Simulation summary

Crystal	Space group	System	Theory	Remark	Theoretical band gap [eV]	experimental value
orthorhombic calcium dichloride	Pnnm, no. 58	-	DFT (PBE)	-	5.34	band gap = 10.5 eV (single crystal, XPS and quantum yield)
Ba₃GeS₅	Pnma, no. 62	-	hybrid DFT (HSE06)	-	3.24	band gap = 3.0 eV (orthorhombic, single crystal)
Na₂CdGe₂Se₆	Cc, no. 9	geometry optimized at the r²SCAN+rVV10 level	G₀W₀@r2SCAN	-	3.04	-
Na₂MnGe₂Se₆	I4/mcm, no. 140	geometry optimized at the r²SCAN+rVV10 level	HISS	-	2.74	optical gap = 1.93 eV (an indirect gap, at an unstated temperature, by UV-vis-NIR spectroscopy)
CuSe₃Br	Pmna, no. 53	-	PBE+D3	-	0.80	CuSe3Br (phase not stated): optical gap = 2.0 eV (single crystal, 298 K, approximate value, spectral reflectance)
rutile (titanium(IV) oxide)	-	using the r²SCAN-relaxed structure	hybrid DFT (HSE06)	-	3.38	band gap = 3.01 eV (rutile)
barium pentatitanate	P2₁/c, no. 14	-	HSE06+D3	-	4.35	-
AgBiP2S6	P-1	-	r2SCANh	-	2.01	band gap = 1.7 eV (powder, 295 K, diffuse reflectance)
alpha-strontium metatantalate	-	using the r²SCAN-relaxed structure	hybrid DFT (HSE06)	-	4.86	band gap = 4.4 eV (powder, diffuse-reflection absorption spectroscopy)
EuBiW₂O₉	Pnma, no. 62	-	B3LYP	-	2.66	-
Ag2MoI4O14	C2/c	on the r2SCAN structure	hybrid DFT (HSE06)	-	3.18	-
rhodium monosilicide	P2₁/c, no. 14	-	HSE06+D3	-	0.00	-
Li3NiCoMnO6	C2	-	HSE06+D3	-	3.48	-
barium zinc oxysulfide	Cmcm, no. 63	using the r²SCAN-relaxed structure	G₀W₀@r2SCAN	-	4.02	band gap = 3.9 eV (powder, diffuse reflectance)
LiMgVO₄	Cmcm, no. 63	-	B3LYP	-	5.42	band gap = 3.43 eV (powder, UV-Vis diffuse reflectance)
chalcopyrite magnesium silicon diphosphide	I-42d, no. 122	using the r²SCAN-relaxed structure	G₀W₀@HSE06	-	2.49	band gap = 2.34 eV (chalcopyrite, UV-vis-NIR transmittance)
gallium(III) fluoride	R-3c, no. 167	using the r²SCAN-relaxed structure	DD-RSH-CAM with spin-orbit coupling	-	12.07	band gap = 9.8 eV
RbSn₂Br₅	I4/mcm, no. 140	-	optB88-vdW	-	2.32	optical gap = 3.2 eV (powder, optical spectroscopy)
CsTmCdTe₃	Cmcm, no. 63	-	optB88-vdW	4f levels left out	1.50	band gap = 2.01 eV (orthorhombic)
wurtz-kesterite Li₂ZnSnSe₄	-	-	hybrid DFT (HSE06)	-	2.62	band gap = 2.0 eV (powder, diffuse reflectance)
boron trisulfide-I	-	-	r2SCAN0	-	4.06	B2S3 (phase not stated): band gap = 3.7 eV
red bronze KMo₃O₉	C2/m, no. 12	cell and ions relaxed in r2SCAN+U	CAM-B3LYP	-	3.50	-
Ag₈SnSe₆	Pmn2₁, no. 31	-	B3LYP	it relaxed far from the starting structure	1.17	band gap = 0.83 eV (optical absorption edge)
orthorhombic CuGeO3	Pmma	-	hybrid DFT (HSE06)	-	4.18	band gap = 3.5 eV (orthorhombic chain germanate, optical absorption)